Computed values

- ordered Hf0.5Ti0.5Au in C2/m, No. 12, uniaxial [100] strain of +3.6%: DFT (r2SCAN) net magnetic moment μ 0.4 μB per atom
- RbRuF6 in R-3m: PBEsol0 net magnetic moment μ 0.4 μB per atom
- CsVCl3 in P63/mmc, +1% biaxial strain in the (0001) plane: DFT (PBEsol) (remark: doubtful: the run may have ended in a false, metastable or unconverged electronic or spin state) net magnetic moment μ 0.5 μB per atom
- NiCo2Mn in I-4m2, No. 119: DFT (PBEsol) net magnetic moment μ 0.9 μB per atom
- Al2Fe6O in Fm-3m, No. 225: DFT (r2SCAN) net magnetic moment μ 1.8 μB per atom
- FeB-type MnB, uniaxial [010] strain of +0.75%: DFT (PBEsol) net magnetic moment μ 0.9 μB per atom; vs experiment: unstrained MnB (Pnma): saturation moment per atom 0.9153 μB (polycrystal, 96.2% dense, 5 K, SQUID magnetometry)
- ZnAgGd2 in P4/mmm, No. 123, +2% equibiaxial strain in (001): DFT (PBEsol) net magnetic moment μ 3.7 μB per atom
- Ni3Pt4 in R3, No. 146, FM: DFT (PBEsol) net magnetic moment μ 0.5 μB per atom
- SrFe2ZrO6 in P4/mmm: DFT (PBEsol) net magnetic moment μ 0.4 μB per atom
- Fe3Ge in Pm-3m, +3% biaxial strain in the (001) plane: TM net magnetic moment μ 1.6 μB per atom; vs experiment: unstrained Fe3Ge (cubic, Pm-3m): saturation moment per atom 1.65 μB
- ordered Hf0.5Zr0.5IrCoIn in P-4m2, No. 115, -0.8% equibiaxial strain in (001): hybrid DFT (HSE06) net magnetic moment μ 0.3 μB per atom
- Cu4As6N12O in I-43m, No. 217: DFT-LDA net magnetic moment μ 0.1 μB per atom
- UO2Br in Cmcm, No. 63, uniaxial [100] strain of +1.6%: vdW-DF2 net magnetic moment μ 0.2 μB per atom
- HgFeLa2O6 in R-3, No. 148: DFT (PBEsol) net magnetic moment μ 0.2 μB per atom
- IrFe3 in P4/mmm, No. 123, +1.2% equibiaxial strain in (001): DFT (PBEsol) net magnetic moment μ 2.2 μB per atom
- CuS2C2O6F6 in P-1, No. 2, uniaxial [010] strain of -1%: LDA+U net magnetic moment μ 0.1 μB per atom
- C4H12CuN2O4 in P21/c, No. 14, at p = 1 GPa: HSE06+D3 net magnetic moment μ 0.0 μB per atom
- In4CoMn3 in P4/mmm, No. 123: SOGGA net magnetic moment μ 1.0 μB per atom
- CoCa3O in Pm-3m, No. 221, ↑↑ spin arrangement: optPBE-vdW net magnetic moment μ 0.2 μB per atom
- IrVCaGe2 in I-4m2, No. 119: DFT-LDA net magnetic moment μ 0.1 μB per atom
- Zn2Cu9Fe in P4/mmm, No. 123: DFT (PBEsol) net magnetic moment μ 0.2 μB per atom
- FeRuHfGe in F-43m, No. 216, at the lattice parameters of TiRuFeGe: DFT (PBEsol) net magnetic moment μ 0.0 μB per atom
- Sn2CoAu4S7 in C2, No. 5: WC (remark: not the ground state) net magnetic moment μ 0.2 μB per atom
- CrMgRbCl6 in P312, No. 149, AFM stacking of FM (10-11) layers: DFT (r2SCAN) net magnetic moment μ 0.0 μB per atom
- Sn2NiMgO6 in R3, No. 146: DFT (PBEsol) net magnetic moment μ 0.2 μB per atom
- Zn2CoFe5 in Pbam, No. 55: DFT (PBEsol) net magnetic moment μ 1.7 μB per atom
- FeSi in P21/c, +1.6% uniaxial strain along [100]: DFT-LDA net magnetic moment μ 0.4 μB per atom; vs experiment: unstrained FeSi (phase not stated): saturation moment per atom 0.1 μB (5 K, disordered alloy, per Fe atom, magnetisation measurements)
- Tb3TlRb2S6 in C2/m, No. 12: DFT (PBEsol) net magnetic moment μ 1.5 μB per atom
- MnAu6Ag2 in C2/m, +1.2% biaxial strain in the (100) plane: hybrid DFT (HSE06) net magnetic moment μ 0.5 μB per atom
- TaFeNi2 in I4/mmm: DFT (r2SCAN) net magnetic moment μ 0.6 μB per atom
- NiInLi2F8 in Cmmm, No. 65: LDA+U net magnetic moment μ 0.2 μB per atom
- UAsTe in P4/nmm, No. 129, +4.5% equibiaxial strain in (001): MS0 net magnetic moment μ 0.8 μB per atom; vs experiment: unstrained UAsTe (I4/mmm): saturation moment per atom 0.43 μB (magnetization)